Mn5Cr3O16 (Cm) by r2SCAN+U => computed smallest valence-to-conduction band separation at the same k-point 0.57 eV
Cs2PbGeBr6 (Fm-3m) by DFT-HSE06 => computed smallest valence-to-conduction band separation at the same k-point 1.49 eV, computed Eg^SOC 0.69 eV, computed spin-orbit-corrected direct band-gap energy 0.69 eV
Sr3Bi2Te2S4 (R-3m) by DFT-HSE06 => computed smallest valence-to-conduction band separation at the same k-point 1.56 eV, computed Eg^SOC 0.56 eV, computed spin-orbit-corrected direct band-gap energy 0.56 eV
BiGaTeO6 (P-31c) by DFT-HSE06 => computed smallest valence-to-conduction band separation at the same k-point 3.94 eV, computed Eg^SOC 3.07 eV, computed spin-orbit-corrected direct band-gap energy 3.34 eV; vs observed: BiGaTeO6 (P312): band gap 3.49 eV (298 K, UV-vis diffuse reflectance)